DFT results

compound, space group, case, expt., functional, result
rhombohedral FeLaO3, R-3c, -, "FeLaO3 (Pnma): volume 12.14 Å³/atom (275 K, diffraction)", HSE06, volume per atom 12.2 Å^3/atom
Sc2N, P63mc, -, -, HSE06, volume per atom 16.0 Å^3/atom
BeZnCd4Te6, Cm, -, -, r2SCAN, reciprocal of the direction-averaged inverse hole effective mass 0.284 m_0
CuCo3Mo2, P-6m2, -, -, HSE12, "near-Fermi-level density of states (DOS, window half-width ≈ 0.2 eV) 0.492 states/eV per atom; near-E_F spin polarization -19.69 %; maximum site-projected spin moment 2.338 μB"
InZnZrHf, P4mm, using the HfTiZnIn cell parameters, -, PBEsol, "near-Fermi-level density of states (DOS, window half-width ≈ 0.2 eV) 0.742 states/eV per atom; average Fermi velocity 3.370 10⁵ m/s"
ordered BePbP1.5Sb0.5, C2, using the Be2Sn2P3Sb cell parameters, -, HSE06, "near-Fermi-level density of states (DOS, window half-width ≈ 0.2 eV) 0.013 states/eV per atom"
VNbC, I-42d, -, -, PBEsol, formation enthalpy -0.45 eV per atom
Al5PtZn, P4/mmm, using the MgPtAl5 cell parameters, -, HISS, computed band-gap energy 0.00 eV